- LiBeAs in P4/nmm, -3% biaxial strain in the (100) plane: HSE06@PBE calculated lowest direct band-gap energy E_dir 1.637 eV
- orthorhombic SiS2 in Ibam, -0.75% uniaxial strain along [010]: optB88-vdW calculated lowest direct band-gap energy E_dir 2.714 eV
- Al2TeSe4 in I4/m: MS2 calculated lowest direct band-gap energy E_dir 2.127 eV
- rhombohedral Pb₄SSeTe₂ in R3m, no. 160, at 3 GPa: PBEsol calculated lowest direct band-gap energy E_dir 0.277 eV
- rhombohedral Al₅NP₃As in R3m, no. 160, on the lattice of Ga5NP3As: revM06 calculated lowest direct band-gap energy E_dir 2.209 eV
- Hf2SnS2Se4 in P3m1, +1% uniaxial strain along [11-20]: DD-r2SCANH+SOC calculated lowest direct band-gap energy E_dir 2.117 eV
- SiSSe in C2/m, -4.5% biaxial strain in the (001) plane: rVV10 calculated lowest direct band-gap energy E_dir 1.997 eV
- AgAlS2 in P3m1, +1% biaxial strain in the (10-10) plane, other dimensions held: B1WC calculated lowest direct band-gap energy E_dir 2.749 eV; vs lab value: unstrained AgAlS2 (I-42d): band gap = 3.13 eV (single crystal, room-temperature gap)
- orthorhombic Y₂SSe₂ in Immm, no. 71, +3% biaxial strain in the (100) plane: DD-r2SCANH calculated lowest direct band-gap energy E_dir 2.762 eV
- monoclinic AlNbO₄ in P2/c, no. 13, +2% biaxial strain in the (100) plane, other dimensions held: r2SCAN calculated lowest direct band-gap energy E_dir 3.725 eV
- MgSnO3 in P21/m, -1.6% uniaxial strain along [010]: DSH calculated lowest direct band-gap energy E_dir 6.079 eV
- GeSi3 in I-42d: GFN1-xTB (tight binding) calculated lowest direct band-gap energy E_dir 0.404 eV